Computed values

crystal; space group; method; remark; net moment [μB/atom]; experiment
Ba2AgIrO6; I4/m, tetragonal; DFT (r2SCAN); -; 0.00; -
NbNiSi; Pnma; DFT-PBE; -; 0.00; -
Cs3PtF; Cmcm, orthorhombic; DFT (r2SCAN); -; 0.00; -
melilite Sr2CoSi2O7; -; r2SCAN+U; -; 0.00; saturation moment per atom 0.2917 μB (single crystal, in a saturating field, 2 K, high-field magnetization up to 32 T)
La3CuGeS7; P63; r2SCANh; -; 0.00; -
YNi12; I4/mmm, tetragonal; DFT-PBE; -; 0.43; -
Rb2AuBi; Cmcm; hybrid DFT (HSE06); -; 0.00; -
Lu2Y2AgAu3; I-4m2; DFT (r2SCAN); -; 0.00; -
BaYAgTe3; Cmcm, orthorhombic; optB86b-vdW; -; 0.00; -
SrCa3S4; R-3m, rhombohedral; HSEsol; -; 0.00; -
full-Heusler Co2VGa; -; DFT (r2SCAN); -; 0.50; saturation moment per atom 0.48 μB
CuAl2-type iron digermanide; -; DFT (r2SCAN); -; 0.00; -
rock-salt holmium monobismuthide; -; r2SCAN+rVV10; 4f moments left out; 0.00; -
LiAuF2; P4_2/mcm, tetragonal; DFT (r2SCAN); -; 0.00; -
dibarium nitride (Ba2N); R-3m, rhombohedral; rev-vdW-DF2; -; 0.00; -
Cu3Ag2AuSi; R-3m; DFT (r2SCAN); -; 0.00; -
VWCl6; R-3, rhombohedral; r2SCAN+U; -; 0.62; -
manganous oxide (MnO); Pm-3m, cubic; r2SCAN+U; -; 0.00; -
ScRh2Si; Pnma; DFT-PBE; -; 0.00; -
PBr2Cl11; C2, monoclinic; r2SCAN+D3; -; 0.00; -
CsAgCl2; Cmcm; optB86b-vdW; -; 0.00; -
Li4Ca(BO3)2; Pnnm, orthorhombic; DFT (r2SCAN); -; 0.00; -
Ba3Nb2S8; R-3m, rhombohedral; DFT-PBE; -; 0.00; -
Pd2ZrIn; Fm-3m; DFT (r2SCAN); -; 0.00; -